Computed values

compound, space group, system, functional, remark, result, experiment
ferroelectric NaNO2, -, -, r²SCAN0, the highest polar mode's, νTO(Γ) 1456 1/cm, -
α-CuInSe2, -, -, r²SCAN+D3, -, elastic modulus C33 83.1 GPa; elastic modulus C44 33.5 GPa; elastic modulus C66 33.0 GPa, -
monoclinic InCl3, "C2/m, monoclinic", -, HSE06+D3, -, mean atomic volume 26.0 Å³/atom, -
full-Heusler Fe2VSn, -, -, BEEF-vdW, in its own antiferromagnetic order, net magnetic moment μ 0.00 μ_B/atom, -
rutile NiF2, -, -, r²SCAN, -, cohesive energy (Ec) 4.39 eV/atom, cohesive energy 4.26 eV per atom (heats of formation)
Mo3Sb7, Im-3m, -, r²SCAN, -, a-axis lattice constant 9.626 Å, "a = 9.568 Å (polycrystal, diffraction)"
beta-UO3, P21, -, HSE06+D3, it relaxed far from the starting structure, formation energy per atom -3.07 eV/atom, formation enthalpy -3.161 eV/atom (β)
phenacite-type Li2MoO4, -, -, r²SCAN, -, formation energy per atom -2.33 eV/atom, formation enthalpy -363.36 kcal/mol (298 K)
rhombohedral YFe3, "R-3m, rhombohedral", -, LAK, -, Y spin magnetic moment ms 0.65 Bohr magnetons; Fe spin magnetic moment ms 2.99 Bohr magnetons, "ordered moment 1.77 μB (polycrystal, for Fe, 2 K, mean over Fe sites)"
cubic BaZrO3, -, -, RPBE, without LO-TO splitting, top zone-centre optical mode 447 1/cm, "highest zone-centre phonon 516 cm⁻¹ (cubic perovskite, single crystal, infrared reflectivity with Kramers-Kronig analysis)"
InSb2S4Cl, C2/m, on the r2SCAN+rVV10 structure, HSE06 with spin-orbit coupling, -, computed direct band gap 2.19 eV, band gap 1.8 eV (UV-vis diffuse reflectance)
NdB6, Pm-3m, -, revTPSS, -, elastic modulus C33 481 GPa; elastic modulus C44 70.3 GPa; elastic modulus C66 70.3 GPa, "C44 59 GPa (single crystal, 200 K, ultrasonic)"